DFT results

Task: estimate the PBEsol on HSE06 bands+SOC result for hexagonal ZnTe (P6_3mc).
Answer: isotropic average of the electron mobility at room temperature 1200 cm² V⁻¹ s⁻¹, electron mobility in the ab plane at room temperature 1121 cm² V⁻¹ s⁻¹, c-axis electron mobility μ_n (300 K) 1356 cm² V⁻¹ s⁻¹, hole mobility at room temperature averaged over x, y and z 149.6 cm² V⁻¹ s⁻¹, basal-plane hole mobility at room temperature 178.5 cm² V⁻¹ s⁻¹ and hole mobility parallel to c at room temperature 91.55 cm² V⁻¹ s⁻¹
Experiment gives ZnTe (F-43m) an electron mobility of 330 cm²/(V s) (300 K, highest reported) and a hole mobility of 0.01 m²/(V s) (300 K, p-type). Experiment gives ZnTe (phase not stated) an electron mobility of 340 cm²/(V s) (298 K, measured on illuminated samples). Experiment gives ZnTe (zincblende, F-43m) an electron mobility of 340 cm²/(V s) (300 K).

Task: estimate the PBEsol on HSE06 bands+SOC result for Be2LiNaAs2 (P-3m1).
Answer: isotropic average of the electron mobility at room temperature 61.34 cm² V⁻¹ s⁻¹, electron mobility in the ab plane at room temperature 50.81 cm² V⁻¹ s⁻¹, c-axis electron mobility μ_n (300 K) 82.40 cm² V⁻¹ s⁻¹, hole mobility at room temperature averaged over x, y and z 93.39 cm² V⁻¹ s⁻¹, basal-plane hole mobility at room temperature 135.5 cm² V⁻¹ s⁻¹ and hole mobility parallel to c at room temperature 9.234 cm² V⁻¹ s⁻¹

Q: What does PBEsol on HSE06 bands+SOC give for 4H-SnS2 (P63mc)?
A: The isotropic average of the electron mobility at room temperature is 89.60 cm² V⁻¹ s⁻¹, the electron mobility in the ab plane at room temperature is 97.68 cm² V⁻¹ s⁻¹ and the c-axis electron mobility μ_n (300 K) is 73.44 cm² V⁻¹ s⁻¹.
Experiment gives SnS2 (P-3m1) an electron mobility of 50 cm²/(V s) (single crystal).

Task: estimate the PBEsol on HSE06 bands+SOC result for CdMgLi2N2 (R3m).
Answer: isotropic average of the electron mobility at room temperature 728.2 cm² V⁻¹ s⁻¹, electron mobility in the ab plane at room temperature 707.5 cm² V⁻¹ s⁻¹, c-axis electron mobility μ_n (300 K) 769.5 cm² V⁻¹ s⁻¹, hole mobility at room temperature averaged over x, y and z 30.00 cm² V⁻¹ s⁻¹, basal-plane hole mobility at room temperature 40.59 cm² V⁻¹ s⁻¹ and hole mobility parallel to c at room temperature 8.837 cm² V⁻¹ s⁻¹

Task: estimate the PBEsol on HSE06 bands+SOC result for gamma-InSe (uniaxial strain ∥ [1-100]: +1.5%).
Answer: isotropic average of the electron mobility at room temperature 1073 cm² V⁻¹ s⁻¹, μ_e along the stress axis at room temperature 903.6 cm² V⁻¹ s⁻¹, average electron mobility perpendicular to the stress at room temperature 1158 cm² V⁻¹ s⁻¹, hole mobility at room temperature averaged over x, y and z 137.7 cm² V⁻¹ s⁻¹, hole mobility along the stress direction at room temperature 48.45 cm² V⁻¹ s⁻¹ and average μ_h normal to the stress axis at room temperature 182.4 cm² V⁻¹ s⁻¹
Experimentally, InSe (R3m) has an electron mobility of 1390 cm²/(V s) (3.2e+14 carriers per cm³, in the basal plane, 295 K, Hall mobility, Hall effect). Experimentally, unstrained InSe (phase not stated) has a hole mobility of 5 cm²/(V s).

Task: estimate the PBEsol on HSE06 bands+SOC result for Al4P2AsSb (Amm2) (biaxially strained by +0.75% in the (001) plane).
Answer: isotropic average of the electron mobility at room temperature 670.9 cm² V⁻¹ s⁻¹, average in-plane electron mobility at room temperature (strain plane) 540.4 cm² V⁻¹ s⁻¹, electron mobility perpendicular to the strained plane at room temperature 931.9 cm² V⁻¹ s⁻¹, hole mobility at room temperature averaged over x, y and z 328.7 cm² V⁻¹ s⁻¹, average μ_h in the strain plane at room temperature 394.1 cm² V⁻¹ s⁻¹ and out-of-plane hole mobility at room temperature (normal to the strain plane) 197.9 cm² V⁻¹ s⁻¹

Q: What does PBEsol on HSE06 bands+SOC give for MgGeN2 (I-42d) (biaxially strained by -2.4% in the (110) plane)?
A: The isotropic average of the electron mobility at room temperature is 643.4 cm² V⁻¹ s⁻¹, the average in-plane electron mobility at room temperature (strain plane) is 605.3 cm² V⁻¹ s⁻¹, the electron mobility perpendicular to the strained plane at room temperature is 719.6 cm² V⁻¹ s⁻¹ and the out-of-plane hole mobility at room temperature (normal to the strain plane) is 53.12 cm² V⁻¹ s⁻¹.

Q: What does PBEsol on HSE06 bands+SOC give for CuPt-ordered InAlP2 (R3m) (at 3 GPa)?
A: The isotropic average of the electron mobility at room temperature is 334.6 cm² V⁻¹ s⁻¹, the electron mobility in the ab plane at room temperature is 308.3 cm² V⁻¹ s⁻¹, the c-axis electron mobility μ_n (300 K) is 387.0 cm² V⁻¹ s⁻¹, the hole mobility at room temperature averaged over x, y and z is 194.3 cm² V⁻¹ s⁻¹ and the basal-plane hole mobility at room temperature is 257.2 cm² V⁻¹ s⁻¹.
Experimentally, Al0.5In0.5P (alloy, F-43m) has an electron mobility of 400 cm²/(V s) (1e+17 carriers per cm³, 300 K, n-type, Se-doped).

Task: estimate the PBEsol on HSE06 bands+SOC result for KGaAsH (P3m1).
Answer: isotropic average of the electron mobility at room temperature 811.5 cm² V⁻¹ s⁻¹, electron mobility in the ab plane at room temperature 1098 cm² V⁻¹ s⁻¹, c-axis electron mobility μ_n (300 K) 239.5 cm² V⁻¹ s⁻¹, hole mobility at room temperature averaged over x, y and z 98.23 cm² V⁻¹ s⁻¹, basal-plane hole mobility at room temperature 146.3 cm² V⁻¹ s⁻¹ and hole mobility parallel to c at room temperature 2.047 cm² V⁻¹ s⁻¹

Q: What does PBEsol on HSE06 bands+SOC give for zincblende BeTe (biaxially strained by +1.5% in the (111) plane)?
A: The isotropic average of the electron mobility at room temperature is 310.6 cm² V⁻¹ s⁻¹, the average in-plane electron mobility at room temperature (strain plane) is 331.5 cm² V⁻¹ s⁻¹, the electron mobility perpendicular to the strained plane at room temperature is 268.9 cm² V⁻¹ s⁻¹, the hole mobility at room temperature averaged over x, y and z is 581.3 cm² V⁻¹ s⁻¹, the average μ_h in the strain plane at room temperature is 389.8 cm² V⁻¹ s⁻¹ and the out-of-plane hole mobility at room temperature (normal to the strain plane) is 964.3 cm² V⁻¹ s⁻¹.
In the lab, unstrained BeTe (zincblende, F-43m) shows a hole mobility of 20 cm²/(V s) (298 K).

Q: What does PBEsol on HSE06 bands+SOC give for Li2CsP (R-3m)?
A: The isotropic average of the electron mobility at room temperature is 79.07 cm² V⁻¹ s⁻¹, the electron mobility in the ab plane at room temperature is 70.16 cm² V⁻¹ s⁻¹ and the c-axis electron mobility μ_n (300 K) is 96.88 cm² V⁻¹ s⁻¹.

Task: estimate the PBEsol on HSE06 bands+SOC result for Sr3SSe2 (P-3m1).
Answer: isotropic average of the electron mobility at room temperature 50.18 cm² V⁻¹ s⁻¹, electron mobility in the ab plane at room temperature 50.26 cm² V⁻¹ s⁻¹ and c-axis electron mobility μ_n (300 K) 50.02 cm² V⁻¹ s⁻¹

Q: What does PBEsol on HSE06 bands+SOC give for MgInAlO4 (R3m)?
A: The isotropic average of the electron mobility at room temperature is 215.4 cm² V⁻¹ s⁻¹, the electron mobility in the ab plane at room temperature is 242.7 cm² V⁻¹ s⁻¹, the c-axis electron mobility μ_n (300 K) is 160.9 cm² V⁻¹ s⁻¹, the μ_e along the stress axis at room temperature is 160.9 cm² V⁻¹ s⁻¹ and the average electron mobility perpendicular to the stress at room temperature is 242.7 cm² V⁻¹ s⁻¹.

Q: What does PBEsol on HSE06 bands+SOC give for Al2AsSb (P3m1) (biaxially strained by -1% in the (0001) plane)?
A: The isotropic average of the electron mobility at room temperature is 3198 cm² V⁻¹ s⁻¹, the average in-plane electron mobility at room temperature (strain plane) is 3402 cm² V⁻¹ s⁻¹, the electron mobility perpendicular to the strained plane at room temperature is 2790 cm² V⁻¹ s⁻¹, the hole mobility at room temperature averaged over x, y and z is 683.8 cm² V⁻¹ s⁻¹, the average μ_h in the strain plane at room temperature is 941.5 cm² V⁻¹ s⁻¹ and the out-of-plane hole mobility at room temperature (normal to the strain plane) is 168.2 cm² V⁻¹ s⁻¹.

Task: estimate the PBEsol on HSE06 bands+SOC result for MgTe (F-43m) (-3.6% uniaxial strain along [001]).
Answer: isotropic average of the electron mobility at room temperature 440.7 cm² V⁻¹ s⁻¹, μ_e along the stress axis at room temperature 435.3 cm² V⁻¹ s⁻¹, average electron mobility perpendicular to the stress at room temperature 443.4 cm² V⁻¹ s⁻¹, hole mobility at room temperature averaged over x, y and z 46.34 cm² V⁻¹ s⁻¹, hole mobility along the stress direction at room temperature 60.70 cm² V⁻¹ s⁻¹ and average μ_h normal to the stress axis at room temperature 39.16 cm² V⁻¹ s⁻¹

Q: What does PBEsol on HSE06 bands+SOC give for MgZnO2 (P-6m2) (at 2 GPa)?
A: The isotropic average of the electron mobility at room temperature is 237.6 cm² V⁻¹ s⁻¹, the electron mobility in the ab plane at room temperature is 249.8 cm² V⁻¹ s⁻¹ and the c-axis electron mobility μ_n (300 K) is 213.2 cm² V⁻¹ s⁻¹.

Task: estimate the PBEsol on HSE06 bands+SOC result for SnSi5 (I-4m2) (uniaxial strain ∥ [001]: +1.5%) (remark: doubtful).
Answer: isotropic average of the electron mobility at room temperature 1161 cm² V⁻¹ s⁻¹, μ_e along the stress axis at room temperature 1536 cm² V⁻¹ s⁻¹, average electron mobility perpendicular to the stress at room temperature 974.2 cm² V⁻¹ s⁻¹, hole mobility at room temperature averaged over x, y and z 4508 cm² V⁻¹ s⁻¹ and hole mobility along the stress direction at room temperature 4252 cm² V⁻¹ s⁻¹

Q: What does PBEsol on HSE06 bands+SOC give for YKSeTe (R3m)?
A: The isotropic average of the electron mobility at room temperature is 32.20 cm² V⁻¹ s⁻¹, the electron mobility in the ab plane at room temperature is 36.07 cm² V⁻¹ s⁻¹, the c-axis electron mobility μ_n (300 K) is 24.46 cm² V⁻¹ s⁻¹, the hole mobility at room temperature averaged over x, y and z is 40.12 cm² V⁻¹ s⁻¹, the basal-plane hole mobility at room temperature is 55.20 cm² V⁻¹ s⁻¹ and the hole mobility parallel to c at room temperature is 9.967 cm² V⁻¹ s⁻¹.

Task: estimate the PBEsol on HSE06 bands+SOC result for Mg3NSb (Pm-3m) (biaxially strained by -0.8% in the (001) plane).
Answer: isotropic average of the electron mobility at room temperature 434.9 cm² V⁻¹ s⁻¹, average in-plane electron mobility at room temperature (strain plane) 456.3 cm² V⁻¹ s⁻¹, electron mobility perpendicular to the strained plane at room temperature 392.1 cm² V⁻¹ s⁻¹, hole mobility at room temperature averaged over x, y and z 241.9 cm² V⁻¹ s⁻¹, average μ_h in the strain plane at room temperature 278.5 cm² V⁻¹ s⁻¹ and out-of-plane hole mobility at room temperature (normal to the strain plane) 168.8 cm² V⁻¹ s⁻¹

Q: What does PBEsol on HSE06 bands+SOC give for AgScS2 (P3m1)?
A: The isotropic average of the electron mobility at room temperature is 21.41 cm² V⁻¹ s⁻¹, the electron mobility in the ab plane at room temperature is 21.88 cm² V⁻¹ s⁻¹ and the c-axis electron mobility μ_n (300 K) is 20.47 cm² V⁻¹ s⁻¹.

Q: What does PBEsol on HSE06 bands+SOC give for zincblende ZnS (biaxially strained by +1% in the (111) plane)?
A: The isotropic average of the electron mobility at room temperature is 422.3 cm² V⁻¹ s⁻¹, the average in-plane electron mobility at room temperature (strain plane) is 427.1 cm² V⁻¹ s⁻¹, the electron mobility perpendicular to the strained plane at room temperature is 412.6 cm² V⁻¹ s⁻¹, the hole mobility at room temperature averaged over x, y and z is 55.33 cm² V⁻¹ s⁻¹, the average μ_h in the strain plane at room temperature is 29.10 cm² V⁻¹ s⁻¹ and the out-of-plane hole mobility at room temperature (normal to the strain plane) is 107.8 cm² V⁻¹ s⁻¹.
In the lab, unstrained ZnS (zincblende, F-43m) shows an electron mobility of 0.014 m²/(V s) (293 K). In the lab, unstrained ZnS (β, zincblende, F-43m) shows a hole mobility of 10 cm²/(V s).

Q: What does PBEsol on HSE06 bands+SOC give for CaMgS2 (R-3m)?
A: The isotropic average of the electron mobility at room temperature is 76.59 cm² V⁻¹ s⁻¹, the electron mobility in the ab plane at room temperature is 77.18 cm² V⁻¹ s⁻¹, the c-axis electron mobility μ_n (300 K) is 75.39 cm² V⁻¹ s⁻¹, the hole mobility at room temperature averaged over x, y and z is 35.61 cm² V⁻¹ s⁻¹, the basal-plane hole mobility at room temperature is 22.71 cm² V⁻¹ s⁻¹ and the hole mobility parallel to c at room temperature is 61.40 cm² V⁻¹ s⁻¹.

Q: What does PBEsol on HSE06 bands+SOC give for AlAuZr (F-43m) (biaxially strained by -1% in the (001) plane)?
A: The isotropic average of the electron mobility at room temperature is 454.9 cm² V⁻¹ s⁻¹, the average in-plane electron mobility at room temperature (strain plane) is 452.0 cm² V⁻¹ s⁻¹, the electron mobility perpendicular to the strained plane at room temperature is 460.7 cm² V⁻¹ s⁻¹, the hole mobility at room temperature averaged over x, y and z is 1133 cm² V⁻¹ s⁻¹, the average μ_h in the strain plane at room temperature is 1451 cm² V⁻¹ s⁻¹ and the out-of-plane hole mobility at room temperature (normal to the strain plane) is 496.0 cm² V⁻¹ s⁻¹.

Task: estimate the PBEsol on HSE06 bands+SOC result for AuSbO4 (I-4).
Answer: isotropic average of the electron mobility at room temperature 67.88 cm² V⁻¹ s⁻¹, electron mobility in the ab plane at room temperature 77.80 cm² V⁻¹ s⁻¹ and c-axis electron mobility μ_n (300 K) 48.04 cm² V⁻¹ s⁻¹